Simulation summary

Formula & Symmetry & Functional & Remark & Enthalpy of formation [eV atom⁻¹] & expt. \\
\hline
TiVSi4 & F222 & DFT-PBEsol & - & -0.62 & - \\
La₃Ag₃AuSn₄ & Cm, #8 & PET-MAD-S 1.6 (machine-learned potential) & - & -0.68 & - \\
ScBi2AlO6 & R3 & DFT (LDA) & - & -2.62 & - \\
ZrTiO4 & Pmmm & DFT-r2SCAN & doubtful & -3.49 & ZrTiO4 (alloy, Pbcn): formation enthalpy -2024 kJ/mol (298.15 K, oxide-melt solution calorimetry) \\
In₃GaO₆ & R3, #146 & DFT-PBE & doubtful: it includes the strain energy of another functional's geometry & -1.54 & - \\
TiOBr & Pmmn & PBE+D3(BJ) & - & -2.23 & - \\
HgZnO₂ & Cmmm, #65 & SevenNet-l3i5 (machine-learned potential) & - & -0.78 & - \\
SnSi₅C₆ & Cm, #8 & MACE-MPA-0 (machine-learned potential) & - & -0.04 & - \\